Crystal	Symmetry	Case	lab value	Method	Remark	Result
AlB2-type TaB2	P6/mmm	-	-	PW91	-	density of states within about 0.2 eV of the Fermi level 0.339 states/eV per atom; mean Fermi velocity 8.726 10⁵ m/s
RuSi2	Fm-3m, cubic	keeping the CoSi2 lattice	-	rSCAN	-	density of states within about 0.2 eV of the Fermi level 0.552 states/eV per atom; mean Fermi velocity 6.989 10⁵ m/s
TaNbO4	Cmmm	at 5 GPa	-	DFT (r2SCAN)	-	density of states within about 0.2 eV of the Fermi level 0.440 states/eV per atom
CoPtNi	P3m1, trigonal	-	-	DFT (LDA)	-	density of states within about 0.2 eV of the Fermi level 1.195 states/eV per atom; mean Fermi velocity 3.223 10⁵ m/s; spin polarisation near the Fermi level -68.52 %; largest spin moment on one atom 1.773 μB
FeNiCdPb	P4mm, tetragonal	-	-	DFT-PBEsol	-	density of states within about 0.2 eV of the Fermi level 0.896 states/eV per atom; mean Fermi velocity 2.731 10⁵ m/s; spin polarisation near the Fermi level -59.73 %; largest spin moment on one atom 2.574 μB
NbReS2Se2	P-6m2, hexagonal	+1% [1-100] uniaxial strain	-	rev-vdW-DF2	-	density of states within about 0.2 eV of the Fermi level 0.739 states/eV per atom; energy relative to the unstrained cell 0.606 meV/atom; uniaxial stress, positive in tension 0.994 GPa
BaSrIrO4	I4mm, tetragonal	-	-	r2SCAN+rVV10	-	density of states within about 0.2 eV of the Fermi level 0.516 states/eV per atom
C15 ZrZn2	Fd-3m	at 2.5 GPa	ZrZn2 (Fd-3m) at ambient pressure: melting point 1453 K (quoted from phase-diagram compilations)	DFT-PBEsol	-	density of states within about 0.2 eV of the Fermi level 1.251 states/eV per atom; melting point 1511 K
Ge3C	P3m1, trigonal	-	-	DFT-PBEsol	-	density of states within about 0.2 eV of the Fermi level 0.176 states/eV per atom
B20 MnSi	-	(001) plane strained biaxially by +0.5%	unstrained MnSi (B20, P213): ordered moment 0.4 μB (for Mn, approximate, helical ordered state)	DFT-PBEsol	-	density of states within about 0.2 eV of the Fermi level 0.668 states/eV per atom; spin polarisation near the Fermi level -40.65 %; largest spin moment on one atom 0.938 μB; energy relative to the unstrained cell 0.730 meV/atom; mean in-plane stress, positive in tension 2.230 GPa
ZrCuGa2	P4/nmm, tetragonal	-	-	DFT-PBE	-	density of states within about 0.2 eV of the Fermi level 0.373 states/eV per atom
Y2TiAlO6	Fm-3m, cubic	-	-	DFT-PBEsol	doubtful	density of states within about 0.2 eV of the Fermi level 0.409 states/eV per atom